Formula & Space group & Case & measured & Functional & Remark & Result \\
\hline
La2YNi & Pnma & neutral La interstitial, 32-atom cell, from the pure elements & - & PBEsol & - & formation enthalpy 1.9 eV \\
Ti3W5 & #12 & neutral interstitial carbon atom (C(i)), Ti-rich limit, 24-atom supercell & - & HSE06 & doubtful: it includes the strain energy of another functional's geometry & formation enthalpy -1.3 eV \\
D88 Zr5Si3 & - & - & - & HISS & - & electronic density of states near the Fermi level (within about 0.4 eV) 0.355 states/eV per atom \\
BaCoSe2O8 & R-3 & neutral F interstitial, 36-atom cell & - & PBEsol & doubtful & calculated maximum bandgap in the neighbourhood of the Fermi energy 0.538 eV \\
ordered HfSe1.75Te0.25 & #156 & iodine dopant on a selenium site (I(Se)) (site 4 of 7), on 1 of 21 sublattice sites & - & rev-vdW-DF2 & - & substitutional energy 0.3 eV \\
melilite-type Be2Nd2SiO7 & - & - & saturation moment per atom = 0.2033 μB (2 K, field-saturated magnetisation at 12 T) & PBEsol & - & net magnetic moment μ 0.5 μB/atom \\
Zr3In & P63/mmc & (0001) surface, 10.3 Å film & - & HSEsol & - & WF 4.1 eV \\
V2Pd5 & #15 & (0 0 1) facet, film 10.5 angstroms in thickness & - & HSE06 & - & electronic density of states near the Fermi level (within about 0.2 eV) 0.345 states/eV per atom; spin polarization around the Fermi energy 11.50 %; largest on-site spin moment 2.188 μ_B \\
CsKLi2TiSe4 & #3 & - & - & PBEsol & - & hole effective mass m_h* harmonically averaged over directions 0.898 m0; optical transition energy (median) 5.199 eV; enthalpy of mixing ΔH_mix from the C222 end members K2Li2TiSe4 and Cs2Li2TiSe4 2.654 meV/atom \\
Zn2NBr & #33 & (1 0 0) facet, film 15.5 angstroms in thickness & - & HSE06 & - & electron affinity χ 3.6 eV \\
HfSn3S2Se6 & #6 & arsenic dopant on a sulfur site (As(S)) (next to 1 Hf and 2 Sn), on 1 of 4 sublattice sites & - & r2SCAN+D3(BJ) & - & substitutional energy 2.1 eV \\
Li3As & Immm & - & Li3As (P63/mmc): volume = 16.27 Å³/atom (diffraction) & TM & - & atomic volume 14 Å^3/atom \\
InAl4P4As & R3m & (11-20) surface, 4.0 Å film & - & PET-OMAD-S+D3(BJ) (machine-learned potential) & - & γ_surf 1.0 J/m² \\
CsCl-type ruthenium monosilicide & - & - & - & PBEsol+DMFT & - & long-time d-shell moment in the paramagnet (maximum over sites) 0.024 μ_B; largest instantaneous d-electron local moment 1.397 μ_B \\
MgCd3Zn2S6 & #157 & (10-10) facet, film 17.9 angstroms in thickness & - & vdW-DF-cx & doubtful: it includes the strain energy of another functional's geometry & γ_surf 0.5 J/m² \\
Nb14PtSn & Cmmm & Zr substituting for Nb (site 6 of 6), 3.57% Zr & - & r²SCAN & - & electronic density of states near the Fermi level (within about 0.4 eV) 0.978 states/eV per atom \\
Hf4Te3SeH4I4 & #160 & - & - & PBE0-1/3 & doubtful: it includes the strain energy of another functional's geometry & enthalpy of mixing ΔH_mix from the R3m end members HfTeHI and HfSeHI 0.941 meV/atom \\
VPt4 & #87 & - & - & r²SCAN & - & atomic volume 15 Å^3/atom \\
9R-barium ruthenium trioxide & #166 & sulfur dopant on an oxygen site (S(O)) (site 2 of 2), on 1 of 18 sublattice sites & - & MS-B86bl & - & electronic density of states near the Fermi level (within about 0.4 eV) 0.590 states/eV per atom \\
ordered SrAg2Sb0.5As1.5 & #115 & - & - & HSE06 & - & electronic density of states near the Fermi level (within about 0.4 eV) 0.201 states/eV per atom \\
Mn3Fe4Pd3Ni4 & #99 & - & - & PET-OMat-S (machine-learned potential) & - & C44 100.5 GPa; Hill-averaged Poisson ratio 0.306 \\
SrMgZn & #129 & (1 0 0) facet, film 9.0 angstroms in thickness & - & N12 & - & WF 2.6 eV \\
magnesium ditantalate (MgTa2O6) & #136 & silver dopant on a magnesium site (Ag(Mg)), on 1 of 4 sublattice sites & - & SevenNet-l3i5 (machine-learned potential) & - & substitutional energy 6.4 eV \\
Zr3C2Sn & #194 & neutral zirconium-site vacancy (V(Zr)) (3-fold site), 36-atom host supercell & - & r2SCAN+SOC & - & electronic density of states near the Fermi level (within about 0.4 eV) 0.268 states/eV per atom \\
CsHg2GaTe4 & #23 & - & - & r2SCAN+D4+SOC & - & calculated VBM–CBM gap 1.4 eV \\
Pd2Te & I4/mmm & (001) surface, 4.1 Å film & - & PBEsol+DMFT & - & long-time d-shell moment in the paramagnet (maximum over sites) 0.022 μ_B; largest instantaneous d-electron local moment 0.635 μ_B; mass enhancement factor 1.044 \\
LaCoAs2 & P4/nmm & - & - & PBEsol & - & atomic volume 19 Å^3/atom \\
Nb4MoGe3 & #140 & (1 0 1) facet, film 9.0 angstroms in thickness & - & HISS & - & electronic density of states near the Fermi level (within about 0.2 eV) 0.292 states/eV per atom \\
yttrium(III) fluoride (YF3) & #165 & neutral fluorine-site vacancy (V(F)) (next to 6 F and 3 Y), 24-atom host supercell & - & optPBE-vdW & - & net spin magnetic moment per cell 1 μ_B; largest on-site spin moment 0.196 μ_B \\
La8Ag2Al & #12 & - & - & PET-OMAD-S (machine-learned potential) & - & isotropic shear modulus μ (Hill approximation) 9.78 GPa; VRH Young's modulus 27.05 GPa; Hill-averaged Poisson ratio 0.383; longitudinal acoustic velocity (polycrystalline average) 2.727 km/s; isotropic aggregate V_S 1.189 km/s; Debye temperature (elastic) 129.3 K \\
La2Ni2Sn & P4/mbm & neutral Ni vacancy, 30-atom cell & - & r²SCAN & - & mean outward displacement of first-shell atoms from the defect site 0.055 angstrom; max. displacement of host atoms 0.211 angstrom \\
Ga6PAs5 & #115 & neutral gallium-site vacancy (V(Ga)) (site 3 of 3), 24-atom simulation cell, with respect to the elemental phases & - & r²SCAN & - & formation enthalpy 4.2 eV \\